DFT results

At the rigid-ion Morse (force field) level, ordered SrZr0.25Ti0.75O3 in Pmmm, orthorhombic (at 2 GPa) shows a volume of 12.5 Å³ per atom.

At the DFT (PBE) level, TiMoSi2 in Pmc2_1, orthorhombic (+1.5% biaxial strain in the (100) plane) shows a volume of 14.7 Å³ per atom.

At the PBE+U level, Mg3V2O8 in Cmce shows a cell parameter a of 6.115 Å, a b lattice parameter of 11.60 Å and a c lattice constant of 8.415 Å. In the lab, it shows a = 6.065, b = 11.442, c = 8.316 Å (orthorhombic, powder XRD, on the paper's own axes).

According to PET-OMAD-S (machine-learned potential), Nb (-1.5% biaxial strain in the (001) plane) has a strain energy of 4.198 meV atom⁻¹ and a mean biaxial stress (tension positive) of -2.677 GPa.

At the rev-vdW-DF2 level, Pb2O3 in Cmcm, orthorhombic shows a calculated lowest direct bandgap of 1.019 eV.

At the DFT (r2SCAN) level, fluorite-type CoSi2 in Fm-3m, cubic (-3% biaxial strain in the (001) plane, other dimensions held) shows a density of states within about 0.2 eV of the Fermi energy of 0.304 states/eV per atom, a mean carrier speed at the Fermi energy of 8.115 10⁵ m/s, a strain energy of 33.23 meV atom⁻¹ and a mean biaxial stress (tension positive) of -15.19 GPa.

At the DFT-LDA level, V6AsN2 in P312 (on the lattice of V6PN2) shows a mean nearest-neighbour distance of 1.990 Å and an average As-site bond length (6 nearest neighbors) of 2.269 Å.

According to rev-vdW-DF2, ZrPt2Se6 in P-3m1, trigonal (-1.2% biaxial strain in the (0001) plane) has a density of states within about 0.2 eV of the Fermi energy of 0.149 states/eV per atom, a strain energy of 3.350 meV atom⁻¹ and a mean biaxial stress (tension positive) of -1.967 GPa.

According to DFT (PBE), LiAgH2 in R-3m, rhombohedral has a harmonic mean of the directional hole effective masses of 0.139 m_e.

According to DFT (PBEsol), ZrNb2N3 in Immm (+2% biaxial strain in the (001) plane) has a density of states within about 0.2 eV of the Fermi energy of 0.436 states/eV per atom, a strain energy of 13.96 meV atom⁻¹ and a mean biaxial stress (tension positive) of 9.765 GPa.

According to PET-MAD-S 1.6 (machine-learned potential), wurtzite AlN in P63mc (-0.5% biaxial strain in the (0001) plane) has a volume of 10.3 Å³ per atom. In experiments on unstrained AlN (P63mc), the volume is 10.43 Å³/atom (diffraction).

At the DFT (r2SCAN) level, PbHgSSe in P4/mmm, tetragonal shows a density of states within about 0.2 eV of the Fermi energy of 0.245 states/eV per atom and a mean carrier speed at the Fermi energy of 6.335 10⁵ m/s.

At the DFT (PBEsol) level, MnFe6Pt in P4/mmm, tetragonal (+0.5% uniaxial strain along [110]) shows a cell parameter a of 4.044 Å, a c lattice constant of 5.737 Å, a ρ of 10.35 g/cm^3, a mean nearest-neighbour distance of 2.458 Å, a minimum distance from Mn to its nearest neighbors of 2.523 Å and a maximum first-shell Mn–neighbour separation r_max of 2.523 Å.

At the PBE+SOC level, a two-dimensional structure of GeTe (+1% biaxial strain in its plane) shows an ionisation energy of 4.08 eV.

At the DFT (PBE) level, a two-dimensional structure of TaWTe4 (-1.5% biaxial strain in its plane) shows a density of states within about 0.2 eV of the Fermi energy of 0.654 states/eV per atom, a strain energy of 4.637 meV atom⁻¹ and a mean in-plane 2D stress (positive = tensile) of -1.352 N/m.

According to PBE+SOC, Li3Mg in Fm-3m, cubic has a density of states within about 0.2 eV of the Fermi energy of 0.521 states/eV per atom and a mean carrier speed at the Fermi energy of 7.406 10⁵ m/s.

At the DFT (PBEsol) level, InGaS3 in C2/m shows a cell parameter a of 15.52 Å, a b lattice parameter of 3.795 Å, a c lattice constant of 7.326 Å, a ρ of 4.439 g/cm^3, a mean nearest-neighbour distance of 2.424 Å and an angle between the a and c axes of the conventional cell of 103.2 °.

According to DFT (PBEsol), InGaZnO4 in R3m, rhombohedral (+2.4% biaxial strain in the (0001) plane) has a strain energy of 9.929 meV atom⁻¹ and a mean biaxial stress (tension positive) of 5.619 GPa.

According to DFT-LDA, Ti2InN MAX phase (+3% uniaxial strain along [0001]) has a density of states within about 0.2 eV of the Fermi energy of 0.478 states/eV per atom, a strain energy of 7.243 meV atom⁻¹ and a longitudinal stress in uniaxial tension (+) or compression (−) of 6.072 GPa.

At the mBJ level, Pb3HfTi2O9 in Cmmm, orthorhombic (remark: doubtful) shows a harmonic mean of the directional hole effective masses of 0.588 m_e.

At the TPSS level, SrVPb2 in I4/mmm shows a density of states within about 0.2 eV of the Fermi energy of 0.909 states/eV per atom.

According to SevenNet-l3i5 (machine-learned potential), PdNi in P-6m2, hexagonal (+2.25% biaxial strain in the (10-10) plane, other dimensions held) has a strain energy of 14.95 meV atom⁻¹ and a mean biaxial stress (tension positive) of 7.454 GPa.

According to DFT (PBEsol), Hf2TiC3 in I4/mmm, tetragonal has a lowest optical phonon frequency at Γ (imaginary shown as negative) of 137.0 1/cm.

At the DFT (PBEsol) level, Ba2HfNbO6 in P4/mmm, tetragonal shows a ΔH_f of -3.21 eV/atom.

According to DFT (r2SCAN), antifluorite Mg2Ge in Fm-3m, cubic (at 1.5 GPa) has a harmonic mean of the directional hole effective masses of 0.210 m_e and a T_m of 1514 K. Measurements on Mg2Ge (CaF2 type, Fm-3m) at ambient pressure find a melting point of 1388 K (congruent, thermal analysis). Measurements on Mg2Ge (Fm-3m) at ambient pressure find a hole mass of 0.31 m_e (quoted in a review).

According to GLLB-SC, ordered Hf0.5Zr0.25Ti0.25O2 in Cm, monoclinic has a conduction-band effective mass of 1.62 m_e.

At the DFT (PBE) level, TiCuSb in P6_3/mmc, hexagonal (on the lattice of TiCuBi) (remark: doubtful) shows a net magnetization of 0.00 μB/atom.

At the rev-vdW-DF2 level, ordered Sn0.5Ge0.5S0.25Se1.75 in Cm, monoclinic shows a volume of 24.3 Å³ per atom.

According to DFT-LDA, ordered InP0.4Sb0.6 in Imm2, orthorhombic (+2% uniaxial strain along [010]) has a strain energy of 2.586 meV atom⁻¹ and a longitudinal stress in uniaxial tension (+) or compression (−) of 1.369 GPa.

According to DFT (PBEsol), FeHg13 in C2/m, monoclinic has a net magnetization of 0.18 μB/atom.

According to DFT (PBEsol), Mn3FeSi4 in R3, rhombohedral (+1.5% shear strain between [1-100] and [0001]) has a net magnetization of 0.33 μB/atom.

According to PET-OMat-S (machine-learned potential), InGaAl2P4 in P3m1 (+3% biaxial strain in the (0001) plane, other dimensions held) (remark: without LO-TO splitting) has a highest optical phonon frequency at Γ of 412 1/cm.